According to r²SCAN+rVV10, zircon-type NbBO4 has a volume of 9 Å³ per atom. As measured, NbBO4 (I41/amd) has a volume of 8.81 Å³/atom (diffraction).

According to DFT-r2SCAN, MgInAlS4 in R3m has a volume of 23 Å³ per atom.

At the DFT-HSE06 level, AlMo(BO3)2 in R-3 shows a volume of 9 Å³ per atom.

At the DFT-r2SCAN level, NaBiS2 in C2/c shows a volume of 24 Å³ per atom.

At the r²SCANh level, Na2W2O7 in C2 shows a volume of 14 Å³ per atom. In the lab, Na2W2O7 (Cmce) shows a volume of 14.36 Å³/atom (diffraction).

At the HSE06+D3 level, BHSe in P63mc shows a volume of 14 Å³ per atom.

At the DFT-r2SCAN level, Pb3HgTi4O12 in I4mm shows a volume of 13 Å³ per atom.

According to DFT-r2SCAN, Ag3SbTe4 in I-42m has a volume of 33 Å³ per atom.

At the DFT-r2SCAN level, PbTeO3 in P41 shows a volume of 18 Å³ per atom. When PbTeO3 (C2/c) is measured, the volume is 17.46 Å³/atom (295 K, diffraction).

According to r²SCAN+rVV10, Sr5AuBi3 in P6_3/mcm has a volume of 35 Å³ per atom.

At the DFT-r2SCAN level, BaNi3P8 in Cmcm shows a volume of 18 Å³ per atom.

At the DFT-PBEsol level, ordered Hf0.5Ti0.5Pt2Zn in P4/mmm shows a volume of 15 Å³ per atom.